According to HSE06 hybrid DFT, MgTiPtCu (F-43m) has a calculated bandgap energy of 0.00 eV. According to mBEEF, Zr2PdSi2 (P4/mbm) has an E_form of -0.96 eV per atom. According to DFT (PBEsol), sodium hydrogen sulfide (P21/m) has a calculated bandgap energy of 3.12 eV. According to DFT-LDA, Mg2CuGaSe4 (I-42m) has an electron effective mass m* of 0.12 m₀. At the PET-OMAD-S (machine-learned potential) level, Nb2ZnC (P63/mmc) shows a V/N of 14.2 Å3/atom. According to DFT (PBEsol), Cs2RbTlCl4 (I4/mmm) ([001] axis strained uniaxially by +1%) has a V/N of 37.6 Å3/atom. According to PET-OMat-S (machine-learned potential), Mg2YCo2 (I4/mmm) has a V/N of 18.3 Å3/atom. According to r2SCAN meta-GGA, YAu2Zn3 (P6/mmm) (on the lattice of YNi2Zn3) has an average nearest-neighbor distance ⟨d_NN⟩ of 2.566 Å and an average distance from the Au site to its 6 nearest neighbors of 2.492 Å. At the HSE03 level, BaGeP (P-6m2) shows a V/N of 27.2 Å3/atom. According to DFT (PBEsol), beryllia (Fm-3m) has a calculated bandgap energy of 8.37 eV. In the lab, BeO (wurtzite, P63mc) shows a band gap of 10.6 eV. At the r2SCAN meta-GGA level, K5AuCl4 (C2/m) shows an E_form of -1.83 eV per atom. According to DFT (PBEsol), La3Zn3SiGe2 (R32) has an incompressibility of 79 GPa.